Calculated properties

Ba5OS4 (I4) | r2SCAN+rVV10 | average volume per atom 30.5 Å³/atom
rhombohedral PaMn4HgS8 (#160) | r2SCAN meta-GGA | average volume per atom 21.4 Å³/atom
orthorhombic Y2GeSi2 (#71) | r2SCAN meta-GGA | average volume per atom 20.7 Å³/atom
tetragonal SnNb2Ta (#131) | r2SCAN meta-GGA | average volume per atom 18.6 Å³/atom
trigonal PtTiMg (#164) | r2SCAN meta-GGA | average volume per atom 16.7 Å³/atom
tetragonal Bi2MgCa (#139) | r2SCAN+rVV10 | average volume per atom 29.4 Å³/atom
orthorhombic ordered Zr0.25Ti0.75 (#63) | r2SCAN meta-GGA | average volume per atom 18.9 Å³/atom
tetragonal CuPt5W4 (#123) | r2SCAN meta-GGA | average volume per atom 14.9 Å³/atom
cubic Rh6Hf2B (#225) | r2SCAN meta-GGA | average volume per atom 14.2 Å³/atom
cubic HgEu (#221) | r2SCAN meta-GGA | average volume per atom 28.7 Å³/atom; vs experimental value: volume 29.21 Å³/atom (diffraction)
YNiB4 (I4/mmm) | r2SCAN meta-GGA | average volume per atom 10.0 Å³/atom
tetragonal Bi2Sc2Ba2S (#139) | r2SCAN+rVV10 | average volume per atom 31.2 Å³/atom